Lattice constant a: theory against experiment

YCo3 (R-3m)
- experiment: 5.005 Å (PuNi3 type)
- experiment: 5.018 Å (diffraction)
- experiment: 5.004 Å (PuNi3 type, powder, Debye-Scherrer X-ray diffraction)
- calculated, r²SCAN: 5.033 Å
- calculated, PBEsol: 4.887 Å

KC (I41/acd)
- experiment: 7.569 Å (diffraction)
- experiment: 7.58 Å
- experiment: 7.594 Å (298 K, powder X-ray diffraction)
- calculated, HSE06: 7.623 Å
- calculated, PBEsol: 7.506 Å

CuAl2-type Mn2B
- experiment: 5.148 Å (CuAl2 type, X-ray diffraction)
- experiment: 5.149 Å (tetragonal)
- experiment: 5.15 Å (CuAl2 type (C16))
- calculated, r²SCAN: 5.102 Å
- calculated, LDA: 4.972 Å
- calculated, HSE06: 5.383 Å
- calculated, PBE: 5.064 Å
- calculated, PBEsol: 5.011 Å

normal spinel Mg2SnO4
- experiment: 8.636 Å (spinel)
- calculated, PBEsol: 8.58 Å
- calculated, r²SCAN: 8.567 Å
- calculated, PBE: 8.672 Å
- calculated, HSE06: 8.565 Å

EuCu4Al8 (I4/mmm)
- experiment: 8.902 Å (ThMn12 type)
- calculated, PBE+U: 8.876 Å

AgCrSe2 (R3m)
- experiment: 3.682 Å (hexagonal delafossite-type, polar R3m, 300 K, hexagonal setting, powder X-ray diffraction)
- experiment: 3.69 Å (4 K, diffraction)
- calculated, PBEsol: 3.683 Å
- calculated, PBE: 3.755 Å
- calculated, r²SCAN: 3.728 Å

CrNb3S6 (P6322)
- experiment: 5.74 Å (sqrt3 x sqrt3 Cr-intercalated 2H-NbS2, 293 K, single crystal X-ray diffraction)
- calculated, PBEsol: 5.711 Å

elpasolite Cs2NaSmCl6
- experiment: 10.834 Å (X-ray powder diffraction)
- experiment: 10.834 Å (cubic elpasolite, 300 K)
- calculated, PBEsol: 10.75 Å

thiospinel CuTi2S4
- experiment: 9.994 Å (spinel)
- experiment: 10.006 Å (293 K, diffraction)
- calculated, r²SCAN: 9.979 Å
- calculated, PBE: 10.02 Å

Heusler Ni2VSn (Fm-3m)
- experiment: 6.035 Å (diffraction)
- experiment: 6.04 Å (L2_1)
- calculated, PBE: 6.046 Å
- calculated, LDA: 5.9 Å
- calculated, PBEsol: 5.962 Å
- calculated, r²SCAN: 6.018 Å
- calculated, revPBE+D3: 5.947 Å

LuCuSn (P63/mmc)
- experiment: 4.457 Å (CaIn2 type)
- calculated, r²SCAN: 4.446 Å

FeSb (P63/mmc)
- experiment: 4.06 Å (NiAs type)
- calculated, PBEsol: 3.95 Å
- calculated, PBE: 4.021 Å

PtCoO2 (R-3m)
- experiment: 2.82 Å (delafossite)
- experiment: 2.823 Å (delafossite, hexagonal setting, powder XRD)
- calculated, PBE: 2.853 Å
- calculated, PBEsol: 2.807 Å
- calculated, r²SCAN: 2.823 Å
- calculated, LDA: 2.786 Å

Th2N2Se (P-3m1)
- experiment: 4.029 Å (X-ray diffraction)
- calculated, HSE06: 4.025 Å
- calculated, r²SCAN: 4.04 Å
- calculated, PBEsol: 4.006 Å

thiospinel MgCr2S4
- experiment: 10.143 Å (powder)
- experiment: 10.09 Å (powder XRD)
- calculated, r²SCAN: 10.17 Å

cooperite (PtS)
- experiment: 3.48 Å (tetragonal, X-ray diffraction)
- experiment: 3.47 Å (cooperite)
- calculated, LDA: 3.445 Å
- calculated, PBE: 3.53 Å
- calculated, HSE06: 3.506 Å
- calculated, PBEsol: 3.474 Å
- calculated, PBE0: 3.508 Å